{"formula": "TaMnSi", "sg": "Pnma", "case": "double counting: fixed, kelvin: 600", "xc": "r²SCAN+DMFT at 600 K with a fixed double counting, paramagnetic", "paramagnet's gap by DMFT [eV]": 0.0, "largest instantaneous local moment along one axis by DMFT [μB]": 2.28}
{"formula": "Ti4Co9Al3", "sg": "Pm-3m", "case": "double counting: fixed, kelvin: 600", "xc": "r²SCAN+DMFT at 600 K with a fixed double counting, paramagnetic", "paramagnet's gap by DMFT [eV]": 0.0}
{"formula": "V3As2O9", "sg": "P4bm", "case": "double counting: following, kelvin: 600", "xc": "PBEsol+DMFT at 600 K with no U on the anions, paramagnetic", "paramagnet's gap by DMFT [eV]": 1.2, "paramagnet's largest lasting local moment along one axis by DMFT [μB]": 1.02, "largest instantaneous local moment along one axis by DMFT [μB]": 1.68}
{"formula": "MAB phase Mn2AlB2", "case": "double counting: fixed, kelvin: 600", "expt.": "Mn2AlB2 (Cmmm): band gap 0 eV (metallic, no gap)", "xc": "r²SCAN+DMFT at 600 K with a fixed double counting, paramagnetic", "paramagnet's gap by DMFT [eV]": 0.0}